At the PBE level, BeSO4 in I-4 (at 2 GPa) shows a ΔV/V_0 of -5.756 %. According to PBEsol, C1 Hf6 N5 in P3̄m1, #164 (under uniaxial strain of -1% in the [11̄00] direction) has a volume per atom of 11.4 Å^3/atom. At the PBE0@PBE level, Mg2HfGeO6 in R3 shows a theoretical minimum direct energy gap of 6.478 eV. At the r²SCAN level, Pt6 Si5 in P2₁/m, #11 (under uniaxial strain of -1% in the [010] direction) shows a cell parameter a of 6.211 angstrom, a unit-cell edge length b of 3.494 angstrom, a unit-cell parameter c of 15.51 angstrom, a density of 12.96 g cm⁻³, a mean NN distance of 2.398 angstrom and a shortest bond length from Pt to its first coordination sphere of 2.338 angstrom. When unstrained Pt6 Si5 (P21/m) is measured, the density is 13.373 g/cm³ (X-ray). At the PBEsol level, YAlO3 in R-3c shows a wavenumber of the lowest-lying optical phonon at the Brillouin zone centre (negative if imaginary) of 12.66 1/cm and a mean high-frequency relative permittivity of 4.278. Experiment gives YAlO3 (orthorhombic distorted perovskite (Pbnm), Pnma) an electronic permittivity of 3.7 (single crystal, along c, 300 K, spectroscopic ellipsometry). According to PBEsol, Al1 Co1 O3 in R3̄, #148 (at a pressure of 9 GPa) has a volume per atom of 8.2 Å^3/atom. At the r²SCAN level, Y₂CdS₄ thiospinel (+0.5% equibiaxial strain in (001)) shows a static k value of 13.1. According to PET-OMAD-S (machine-learned potential), Cl3 Li2 in R3̄c, #167 has a volume per atom of 18.5 Å^3/atom.